Within DFT-r2SCAN, epsilon carbide (Fe3C) is found to have a volume of 10.2 Å³/atom. In experiments on Fe3C (Pnma), the volume is 9.70 Å³/atom (320 K, diffraction).
Within r2SCAN+rVV10, MgMn2Rh2P4 (space group P2_1/m, #11) is found to have a volume of 14.2 Å³/atom.